First-principles data

[PBE+U] Ca4Mn6WO16 (space group Fmm2): highest spin moment of any atom = 3.720 μ_B
[DFT (PBEsol)] MnGaS2I (space group P2/m): highest spin moment of any atom = 3.913 μ_B
[DFT (PBE)] lithium iron(III) pyrophosphate (space group No. 4), -3% strain applied along the [001] axis (remark: not the ground state): highest spin moment of any atom = 4.080 μ_B, strain-induced change in total energy = 3.512 meV atom⁻¹, stress along the uniaxial loading direction (positive for tension) = -2.829 GPa; vs measured: unstrained LiFeP2O7 (P21): ordered moment 4.6 μB (for Fe, at 1.5 K)
[PBE+U] Tl2Mn3BiO8 (space group R-3m): highest spin moment of any atom = 4.420 μ_B
[HSEsol] lithium cobalt manganese oxide Li2CoMn3O8 (space group No. 160): highest spin moment of any atom = 2.945 μ_B
[r2SCAN meta-GGA] Sr3VCrO6 (space group C2/c): highest spin moment of any atom = 2.770 μ_B
[DFT-LDA] manganese dioxide (space group No. 102): highest spin moment of any atom = 2.639 μ_B; vs measured: MnO2 (P42/mnm): ordered moment 2.34 μB (for Mn)
[PBE+U] orthorhombic lithium copper vanadate: highest spin moment of any atom = 0.580 μ_B; vs measured: ordered moment 0.31 μB (orthorhombically distorted inverse spinel, single crystal, for Cu, elastic neutron diffraction)
[DFT (PBE)] α′-V2NaO5: highest spin moment of any atom = 0.538 μ_B
[DFT-LDA] TiGaCl6 (space group R3): highest spin moment of any atom = 0.603 μ_B
[DFT (PBEsol)] rock-salt vanadium mononitride (space group No. 225), in the TiN lattice: highest spin moment of any atom = 0.000 μ_B, Poisson's ratio (Hill) = 0.252, polycrystalline longitudinal elastic wave velocity v_l = 8.320 km s⁻¹, polycrystalline transverse sound velocity = 4.791 km s⁻¹, elastic Debye temperature θ_D = 753.1 K; vs measured: VN (Fm-3m): Poisson's ratio 0.256 (film, VRH average of measured elastic constants); unstrained VN (B1, Fm-3m): Debye temperature 420 K (calorimetric, computed per mole of metal atoms, not per mole of all atoms, low-temperature specific heat)
[DFT (PBEsol)] cuprous chromite (space group No. 12), +2.4% strain applied along the [001] axis: highest spin moment of any atom = 2.641 μ_B, strain-induced change in total energy = 3.991 meV atom⁻¹, stress along the uniaxial loading direction (positive for tension) = 5.627 GPa; vs measured: unstrained CuCrO2 (R-3m): ordered moment 2.8 μB (single crystal, for Cr, 5 K, neutron diffraction)
[r2SCAN+rVV10] indium chromium oxide InCrO3 (space group No. 33), (100) in-plane biaxial strain of +2.4%: highest spin moment of any atom = 2.895 μ_B; vs measured: InCrO3 (Pnma): ordered moment 2.5 μB (for Cr, at 1.5 K, by neutron diffraction, on a polycrystal)
[r2SCAN meta-GGA] rubidium nickel zinc fluoride Rb4Ni3ZnF12 (space group No. 229): highest spin moment of any atom = 1.760 μ_B
[PBE+U] Sr2B2CrO7 (space group No. 113): highest spin moment of any atom = 2.020 μ_B
[DFT-LDA] silver indium iron oxide AgInFe4O8 (space group No. 216) (remark: not the ground state; doubtful): highest spin moment of any atom = 3.463 μ_B
[r2SCAN meta-GGA] BaCuMnF7 (space group C2/c): highest spin moment of any atom = 3.730 μ_B
[r2SCAN meta-GGA] Fe2MnB2O6 (space group No. 58): highest spin moment of any atom = 4.530 μ_B
[SCAN] LiNbO3-type FeInO3 (remark: not the ground state): highest spin moment of any atom = 4.151 μ_B
[DFT (PBE)] chromium tantalate (space group No. 109), AFM, alternating (001) planes: highest spin moment of any atom = 2.922 μ_B
[DFT (PBEsol)] Ce2YScO6 (space group P3m1), at 2 GPa: highest spin moment of any atom = 0.884 μ_B
[MS2] double perovskite barium ferromolybdate: highest spin moment of any atom = 0.053 μ_B; vs measured: ordered moment 4.1 μB (for Fe, 10 K, neutron powder diffraction)
[TASK] manganese phosphorus trisulfide (space group No. 12), (001) in-plane biaxial strain of +1.6%: highest spin moment of any atom = 4.438 μ_B; vs measured: unstrained MnPS3 (C2/m): ordered moment 4.43 μB (for Mn, by neutron diffraction)
[SCAN] Mn2SeTe (space group P-6m2): highest spin moment of any atom = 4.244 μ_B
[PBE+U] titanium vanadium oxide TiVO4 (space group No. 31), (001) in-plane biaxial strain of +1%: highest spin moment of any atom = 1.041 μ_B
[HSE03] ZnMnOS (space group No. 156), -2.25% strain applied along the [0001] axis: highest spin moment of any atom = 4.559 μ_B
[HSEsol] calcium indium manganese oxide Ca4In2Mn2O11 (space group No. 123) (remark: not the ground state): highest spin moment of any atom = 2.480 μ_B
[HSE03] manganese diselenide (space group No. 205): highest spin moment of any atom = 1.202 μ_B; vs measured: MnSe2 (pyrite, Pa-3): ordered moment 5 μB (for Mn)
[PBE0] CoNa5SO2 (space group No. 123), (001)-plane biaxial strain: -1.5%, cell clamped out of plane: highest spin moment of any atom = 1.939 μ_B
[HSE06 hybrid DFT] iron lead tantalum oxide FePb2TaO6 (space group No. 225), -3% strain applied along the [001] axis (remark: not the ground state): highest spin moment of any atom = 4.245 μ_B; vs measured: unstrained FePb2TaO6 (alloy, R3m): ordered moment 3.08 μB (for Fe, 10 K, neutron powder diffraction)
[r2SCAN meta-GGA] yttrium manganese thallium oxide YMnTlO4 (space group No. 129): highest spin moment of any atom = 2.790 μ_B
[DFT (PBE)] MnS (space group R-3m), -0.8% biaxial strain in the (0001) plane: highest spin moment of any atom = 4.061 μ_B; vs measured: unstrained MnS (α, Fm-3m): ordered moment 5 μB (for Mn, low temperature, neutron diffraction)